First-principles data

Formula  Symmetry  Case  Method  Remark  Volume [Å3/atom]  expt.
PrPdInO4  I4mm, no. 107  -  MACE-MPA-0 (machine-learned potential)  -  14  -
cubic Laves phase Au2Pb  -  biaxially strained by +2% in the (001) plane  EAM (force field)  -  21  unstrained Au2Pb (Fd-3m): volume 20.75 Å³/atom (diffraction)
Al2HfCN2  I4/mmm  -  DFT (PBEsol)  -  10  -
LiIn2Sn  Fm-3m, no. 225  -  rev-vdW-DF2  -  25  -
CuGaSSe  Pmm2  -  PET-MAD-S 1.6 (machine-learned potential)  -  20  -
Si2CGe  P3m1, no. 156  P = 4 GPa  DFT-LDA  -  14  -
TiSi  Cmmm, no. 65  -  r2SCAN meta-GGA  -  14  -
ordered Mg0.625Zn0.375O  R3m, no. 160  biaxially strained by +0.5% in the (0001) plane  SevenNet-0 (machine-learned potential)  -  10  -
wurtzite ZnO  P63mc  +1% uniaxial strain along [0001]  revPBE+D3(BJ)  -  12  unstrained ZnO (P63mc): volume 11.90 Å³/atom (293 K, diffraction)
KCu4As2  R-3m, no. 166  biaxially strained by +1.5% in the (0001) plane  PET-OMAD-S (machine-learned potential)  -  18  -
PbGeP2  P3m1, no. 156  biaxially strained by -3.6% in the (0001) plane  PET-OMat-S+D3(BJ) (machine-learned potential)  -  25  -
ordered NbS0.5Se1.5  P3m1, no. 156  -  GFN1-xTB (tight binding)  -  17  -
In2Al4N5P  P3m1, no. 156  biaxially strained by -0.5% in the (0001) plane  DFT (PBEsol)  -  13  -
SrAg2Hg  Cmcm, no. 63  +3.6% uniaxial deformation along [001]  CHGNet 0.3.0 (machine-learned potential)  -  25  -
C  Fd-3m, no. 227  P = 1.5 GPa  GFN1-xTB (tight binding)  -  6  C (Fd-3m) at ambient pressure: volume 5.67 Å³/atom (diffraction)
W2TaReS8  P-6m2, no. 187  -  PBE+D3(BJ)  -  18  -
cubic CsSnBr3  -  -  PBEsol+D3(BJ)  -  37  -
PtAuNi2Si4  Pm, no. 6  -  revPBE  -  15  -
PtInSn  P-4m2, no. 115  -  DFT (PBEsol)  -  22  -
Sr2RuNbO6  I4/m, no. 87  -  DFT (PBEsol)  -  12  -
Sr2TiMnO6  P4/mmm  +2.4% uniaxial strain along [110]  PET-OMat-S (machine-learned potential)  not the ground state  12  -
PtS2  P-3m1, no. 164  +2% uniaxial deformation along [1-100]  MACE-MPA-0+D3(BJ) (machine-learned potential)  doubtful: it relaxed to a cell whose proportions differ from the given one's by over 8%  18  unstrained PtS2 (P-3m1): volume 18.26 Å³/atom (diffraction)
ordered Ga0.5Al1.5Se3  Cm, no. 8  -  DFT-LDA  -  21  -
B2NAs  P-6m2, no. 187  -  r2SCAN+rVV10  -  14  -
AuAlGa  F-43m, no. 216  -  DFT (PBEsol)  -  18  -
EuSi2  P4132  -  MACE-MPA-0 (machine-learned potential)  -  22  EuSi2 (P6/mmm): volume 21.24 Å³/atom (diffraction)
SnO2  P6_222, no. 180  -  DFT (PBEsol)  -  22  SnO2 (P42/mnm): volume 11.91 Å³/atom (diffraction)
NbW  Cmmm, no. 65  -  SevenNet-l3i5 (machine-learned potential)  -  17  -
Sr3Ir2NiO9  P63/mmc  -  PBE+U  -  13  -
TiSi2O6  C2, no. 5  -  DFT (PBE)  -  15  -
Al2AsSb  R3m  -1% biaxial strain in the (11-20) plane  DFT (PBE)  -  26  -
CdHgZn2Se4  P3m1  -1% biaxial strain in the (11-20) plane  Stillinger-Weber (force field)  -  25  -